[vdW-DF] Sc3RhNi2 (P4/mmm): volume = 16.5 Å³/atom
[HSE06] alpha-WSnO4, +1.5% biaxial strain in the (100) plane: lattice constant a = 5.611 Å, lattice constant b = 11.88 Å, lattice constant c = 5.106 Å, density = 7.155 g/cm³, mean distance to the nearest neighbour = 1.886 Å, shortest distance from Sn to its first shell of neighbours = 2.198 Å [measured: WSnO4 (Pnna): a = 5.627, b = 11.649, c = 4.997 Å (diffraction, on the paper's own axes)]
[PBEsol] TiAu5 (Cmmm), at 10 GPa: density of states within about 0.2 eV of the Fermi level = 0.727 states/eV per atom, spin polarisation near the Fermi level = 25.16 %, largest spin moment on one atom = 0.419 μB
[DD-RSH-CAM] In2P2S2Te5Se (P1): calculated band gap = 1.54 eV